Calculated properties

## IrPt in P4/nmm
PET-OMAD-S (machine-learned potential) results
volume: 14.5 Å³/atom

## MgLu₂Zn in P4/mmm
MACE-MPA-0 (machine-learned potential) results
bulk modulus: 49 GPa

## Ta₂O₅ in Cmmm, (100)-plane biaxial strain: +2.4%
HSE06 results
calculated smallest direct gap: 4.129 eV
energy relative to the unstrained cell: 24.95 meV/atom
mean in-plane stress, positive in tension: 11.61 GPa
experiment: unstrained Ta2O5 (Amm2): band gap = 4.0 eV (powder, diffuse reflectance)

## Cd₃ZnSeTe₃ in R3m
SevenNet-0 (machine-learned potential) results
remark: without LO-TO splitting
highest zone-center phonon frequency: 187 cm-1

## SrNi₂As₂ in I4/mmm, (100)-plane biaxial strain: +1.5%
MACE-MPA-0 (machine-learned potential) results
lowest optical phonon at the zone centre (negative if imaginary): -37.60 cm⁻¹

## W₂Ru in Cmmm
r²SCAN results
density of states within about 0.2 eV of the Fermi level: 0.767 states/eV per atom
Drude plasma energy (mean over directions): 4.381 eV
resistivity times mean free path, ρλ (mean over directions): 11.21 10⁻¹⁶ Ω m²

## AgAlS2 in P3m1, +1% biaxial strain in the (10-10) plane, other dimensions held
PBEsol results
lowest optical phonon at the zone centre (negative if imaginary): 39.05 cm⁻¹

## MgNbIrZn in F-43m
HSE06 results
elastic constant C44: 102.9 GPa
Poisson's ratio (Hill average): 0.331
longitudinal speed of sound in a polycrystal: 5.065 km/s
transverse speed of sound in a polycrystal: 2.543 km/s
elastic Debye temperature: 340.4 K

## Y₂Co₂In in Immm
HISS results
remark: doubtful: the cell isn't fully relaxed
net magnetic moment: 0.56 μB/atom

## CaAl2P2 in R-3m
optB88-vdW results
remark: doubtful: the gap is so narrow that the bands may be inverted
mean electron effective mass: 0.37 m_e

## InPdCu₂Sn₈ in I4/mmm
PBEsol results
lowest optical phonon at the zone centre (negative if imaginary): 47.71 cm⁻¹

## InAl₇N₈ in P3m1, keeping the GaAl₇N₈ lattice
HISS+SOC results
calculated band gap: 3.44 eV